Simulation summary

Calculations on SbO2F (P4/mmm) with GGA-PBEsol yield a V/N of 14.8 Å³ per atom.

Calculations on InAl3SbAs3 (Cm) with GGA-PBEsol yield a V/N of 25.6 Å³ per atom.

Calculations on ordered Mg0.5Zn0.5O (Pmn21) (-3% uniaxial strain parallel to [010]) with revPBE+D3 yield a V/N of 12.3 Å³ per atom.

With LDA, we obtain for LiPdSn2 (Fm-3m) a V/N of 18.1 Å³ per atom.

Calculations on InGa5As6 (P3m1) (-3% uniaxial strain parallel to [0001]) with GFN1-xTB (tight binding) yield a V/N of 23.9 Å³ per atom.

With MACE-MPA-0 (machine-learned potential), we obtain for La2Ta2O9 (C2/m) a V/N of 15.1 Å³ per atom.

Calculations on ordered Sn0.125Si0.875 (I-42m) with r²SCAN yield a V/N of 21.7 Å³ per atom.

Calculations on rock-salt LaTe (Fm-3m) with LAK yield a V/N of 35.9 Å³ per atom. When LaTe (Fm-3m) is measured, the volume is 33.32 Å³/atom (diffraction).

Calculations on In3AlGa2Sb6 (P31m) with GGA-PBE yield a V/N of 33.2 Å³ per atom.

Calculations on HgZnTe2 (R3m) with Stillinger-Weber (force field) yield a V/N of 30.9 Å³ per atom.

Calculations on B2 RhAl (Pm-3m) with r²SCAN yield a V/N of 13.2 Å³ per atom.

With WC, we obtain for 2H-GaAs a V/N of 23.0 Å³ per atom. In the lab, GaAs (F-43m) shows a volume of 22.59 Å³/atom (diffraction).

With rigid-ion Morse (force field), we obtain for CoNi3O4 (Cmmm) (+2% uniaxial strain along [001]) a V/N of 9.4 Å³ per atom.

Calculations on InN (F-43m) (-2% biaxial strain in the (001) plane) with LDA yield a V/N of 14.9 Å³ per atom. In experiments on unstrained InN (P63mc), the volume is 15.39 Å³/atom (diffraction).

With GGA-PBEsol, we obtain for VNbO4 (I-4m2) (spins alternating (001) planes) a V/N of 11.9 Å³ per atom.

Calculations on Ru (Fm-3m) with GGA-PBE yield a V/N of 13.8 Å³ per atom. Measurements on Ru (P63/mmc) find a volume of 13.55 Å³/atom (diffraction).